DFT (PBE) gives Ag2Na4SbAs (space group Amm2, #38) (remark: doubtful) a static permittivity of 20.9.
DFT (PBE) gives LuOCl (space group P4/nmm) a static permittivity of 27.3.
DFT (PBEsol) gives spinel Ga2MgO4 (space group Fd-3m, #227) a static permittivity of 10.1. Measurements on it find a static permittivity of 9.3 (spinel, maximum value among ceramics).
DFT (PBEsol) predicts that CaZnC2O6 (space group R-3) has a static permittivity of 9.6.
DFT (PBEsol) gives RbCs3H4 (space group Pm-3m, #221) a static permittivity of 11.2.
DFT (PBE) gives Al3InSc2N6 (space group P3m1, #156) a static permittivity of 11.7.
PBE+D3(BJ) gives NaH (space group Fm-3m) a static permittivity of 8.6.
DFT (PBEsol) gives GaAlY2O6 (space group R3, #146) a static permittivity of 25.2.
DFT (PBE) predicts that MgO (space group P42/mnm) has a static permittivity of 5.7. Experimentally, MgO (phase not stated) has a static permittivity of 9.7 (single crystal, 77 K).
DFT (PBE) predicts that rock-salt NaF (space group Fm-3m, #225) has a static permittivity of 5.6. As measured, it has a static permittivity of 5.1.
DFT (PBEsol) gives CdZn2MgO4 (space group Pm, #6) (remark: doubtful) a static permittivity of 10.5.
DFT (PBEsol) gives rhombohedral perovskite AlLaO3 a static permittivity of 26.7. Measurements on it find a static permittivity of 24 (perovskite, 300 K, length-dependent impedance measurement).
DFT (PBEsol) gives Ga2Al2P3As (space group Amm2, #38) a static permittivity of 12.0.
DFT (PBE) predicts that Li2TaNbO6 (space group R3) has a static permittivity of 41.1.
DFT (PBE) predicts that PbSnBa4O8 (space group Cmmm, #65) has a static permittivity of 27.6.
DFT (PBEsol) predicts that ScTaO4 (space group I-4m2) has a static permittivity of 30.5.